crystal, space group, case, method, remark, result, experiment
Ta14HgGa3SnC10, P3m1, -, r2SCAN, -, magnetic moment 0.00 μB/atom, -
vanadium diantimonide, I4/mcm, -, r2SCAN, -, volume 20.6 Å³/atom, "volume 20.18 Å³/atom (293 K, diffraction)"
KNaBa3Al6O12, R-3m, -, r2SCAN, -, calculated band gap 0.77 eV, -
KGe5P7, P2/m, -, r2SCAN+rVV10, -, volume 22.4 Å³/atom, -
Na2NiN, P-3m1, -, r2SCAN, -, bulk modulus 62 GPa, -
HgTe7, P3_121, -, r2SCAN+rVV10, -, formation energy -0.03 eV/atom, -
Sr2BeAs2, Ibam, -, r2SCAN+rVV10, -, magnetic moment 0.00 μB/atom, -
Co8Au, I4/mmm, -, r2SCAN, -, bulk modulus 203 GPa, -
Lu3Cu3Sb4, I-43d, -, r2SCAN, -, volume 21.1 Å³/atom, -
WPt10Au4, C2/m, -, r2SCAN, -, magnetic moment 0.00 μB/atom, -
CaAl12O19, P63/mmc, (10-13) surface, r2SCAN, may be polar, surface energy 2.36 J/m2, -
Pt8Si3S, P4/nmm, -, r2SCAN, -, calculated band gap 0.00 eV, -